DFT results

B3LYP gives CdCl2-type CoCl2 (remark: it relaxed far from the starting structure) an electronic permittivity of 2.53.

PBE0 gives monoclinic FeTe2O5Br (P21/c, monoclinic) a calculated least direct gap of 3.58 eV.

r²SCAN gives LaB4 (P4/mbm) a lattice constant a of 7.329 Å and a lattice constant c of 4.193 Å. Measurements on it find a = 7.3, c = 4.17 Å (ThB4 type).

r²SCAN gives Heusler-type Mn3Si a lattice constant a of 5.647 Å. When it is measured, a = 5.722 Å (cubic DO3 (ordered Fe3Al type), powder X-ray diffraction).

r²SCAN predicts that monoclinic Hg3Bi2S2Cl8 (C2/m, monoclinic) has a volume of 27.4 Å³ per atom. In the lab, it shows a volume of 26.40 Å³/atom (293 K, diffraction).

BLYP gives L21 AlZrNi2 a spin moment of Ni of 0.00 μB.

revPBE+D3 predicts that double perovskite NbGdBa2O6 (I4/m, tetragonal) has a net moment of 0.70 μB per atom.

RPBE gives Tl2TeI6 (P21/c) (remark: it relaxed far from the starting structure) an energy of formation of -0.42 eV per atom.